Computed values

In the lab, Bi2Se3 (R-3m) shows a bulk modulus of 32.9 GPa (powder, equation-of-state fit). Within LDA, paraguanajuatite (Bi₂Se₃) is found to have a compression modulus of 52 GPa.
Cd₂ZnMg₃Te₆ [Cm] was studied in PET-OMat-S (machine-learned potential), where its compression modulus equals 35 GPa.
zinc blende SiGe was studied in PET-MAD-S 1.6 (machine-learned potential), where its compression modulus equals 78 GPa.
Measurements on Pt (Fm-3m) find a bulk modulus of 278.3 GPa (fcc). Within EAM (force field), Pt [Fm-3m] is found to have a compression modulus of 281 GPa.
Cd₂TeS [P4̄m2] was studied in PBE, where its compression modulus equals 43 GPa.
Within PET-OMAD-S (machine-learned potential), Nb₆AsP₅ [Imm2] is found to have a compression modulus of 174 GPa.
Within PET-OMat-S (machine-learned potential), MoGeSi [I4mm] is found to have a compression modulus of 175 GPa.
Sn₅Mn₆MgGe [P6mm] was studied in PET-OMat-S (machine-learned potential), where its compression modulus equals 83 GPa.
NaZnH3 [Pm-3m] was studied in PBE, where its compression modulus equals 50 GPa.
Within PET-OMAD-S (machine-learned potential), CoHgPd₂O₄ [C2/m] is found to have a compression modulus of 134 GPa.
Within PET-OMat-S (machine-learned potential), PdIr₃ [Pm3̄m] is found to have a compression modulus of 286 GPa.
As measured, SiC (F-43m) has a bulk modulus of 227 GPa (3C, Raman). Within PBE, 3C-SiC [F-43m] is found to have a compression modulus of 212 GPa.
Within PBEsol, K₄SeTe [R3̄m] is found to have a compression modulus of 16 GPa.
Within EAM (force field), Fe4Pt4Ni3Pd [P1] is found to have a compression modulus of 191 GPa.
Within PBE, NiPtSi [F4̄3m] is found to have a compression modulus of 187 GPa.
Within PET-OMAD-S (machine-learned potential), VAlTi₈C₃N₃ [P3m1] is found to have a compression modulus of 183 GPa.